Simulation summary

compound  space group  theory  remark  top optical phonon [cm-1]  measured
orthorhombic Zr(BO₃)F  No. 51  HSE06 hybrid DFT  without LO-TO splitting  1434  -
monoclinic BaSnP₂Se₆  No. 4  r2SCAN+rVV10  without LO-TO splitting  479  -
hexagonal disodium peroxide  No. 189  r2SCAN meta-GGA  without LO-TO splitting  861  highest zone-centre phonon = 793 cm⁻¹ (powder, Raman spectroscopy)
hexagonal dipotassium tetratungstate  No. 168  DFT-LDA  without LO-TO splitting  993  -
cubic ZrVO₃(PO₄)  No. 198  r2SCAN meta-GGA  without LO-TO splitting  1193  -
rhombohedral KNi₂S₃  No. 166  r2SCAN meta-GGA  without LO-TO splitting  377  -
trirutile LiNbWO₆  -  r2SCAN meta-GGA  without LO-TO splitting  975  -
ZrSe3  P21/m  r2SCAN+rVV10  without LO-TO splitting  302  highest zone-centre phonon = 302 cm⁻¹ (ZrSe3 type, Ag mode, Se-Se pair stretch, Raman)